Calculated properties

Ca2SnPBr3 in P4/mmm, [100] axis strained uniaxially by +0.75% by DFT (r2SCAN) => average volume per atom 30 Å³/atom
Ca2Mg4PBi3 in Cm by PET-MAD-S 1.6+D3(BJ) (machine-learned potential) => average volume per atom 27 Å³/atom
La2PtCdGe2 in P-6m2 by DFT (PBE) (remark: doubtful) => N(E) within ~0.2 eV of EF 0.426 states/eV per atom
CuGaSeTe in P-3m1 by DFT-LDA => ΔHf 0.0 eV atom⁻¹
WSSe in P-6m2 by rev-vdW-DF2 => theoretical energy band gap 0.8 eV [expt.: WSSe (P3m1): optical gap 1.89 eV (film, 1 layer, 4 K, reflectance contrast and photoluminescence)]
Zn2In2O5 in P6_3/mmc, ε_biax = +3% in the (0001) plane, all other strains zero by PBEsol+D3 => theoretical minimum direct band gap 0.711 eV
Tl2SiF6 in Fm-3m, -2% biaxial strain in the (111) plane by rev-vdW-DF2 => average volume per atom 17 Å³/atom
PbRu3O8 in Cmmm, ε_biax = -0.5% in the (001) plane by DFT-LDA => N(E) within ~0.4 eV of EF 0.559 states/eV per atom, energy difference ΔE with respect to the unstrained lattice 0.675 meV atom⁻¹, average in-plane stress (tensile positive) -1.463 GPa